When Ba2Si [Fm-3m] (-1.5% biaxial strain in the (001) plane) is calculated with hybrid DFT (HSE06), the calculated band gap is 0.20 eV.
We ran HSE06@PBE on Ta2O5 [Cmmm] (-3.6% biaxial strain in the (001) plane) and found that its calculated smallest direct gap is 4.432 eV. Measurements on unstrained Ta2O5 (Amm2) find a band gap of 4.0 eV (powder, diffuse reflectance).
We ran GLLB-SC on GaAlN2 [P3m1] (-2% biaxial strain in the (0001) plane) and found that its mean electron effective mass is 0.27 electron masses.
We ran DFT (PBEsol) on Cd2ZnSSe2 [Cm] (+2% biaxial strain in the (100) plane) and found that its volume is 25.4 Å³ per atom.
When VCl3 [R-3] is calculated with rev-vdW-DF2, the net magnetic moment is 0.50 μB per atom.
We ran DFT-LDA on La2ScAlO6 [P4/mmm] (at 3 GPa) and found that its volume is 11.5 Å³ per atom.
When Mo2ReS6 [P3m1] (at 2 GPa) is calculated with DFT (PBE) (remark: doubtful), the net magnetic moment is 0.00 μB per atom.
We ran DFT (PBE) on ordered PdGe0.125Si0.875 [Pm] and found that its volume is 15.2 Å³ per atom.